We ran r²SCAN on monoclinic Ca₂GaPd₂ (C2/c, monoclinic) and found that its shear modulus G is 30 GPa and its E-modulus is 78 GPa. Experiment gives Li2O5Si2 (Ccc2) a Young's modulus of 122 GPa (polycrystal, 295 K, ultrasonic resonance). Experiment gives Li2O5Si2 (amorphous) a shear modulus of 30 GPa. When orthorhombic Li₂O₅Si₂ (Ccc2, orthorhombic) is calculated with r²SCAN, the shear modulus G is 53 GPa and the E-modulus is 130 GPa.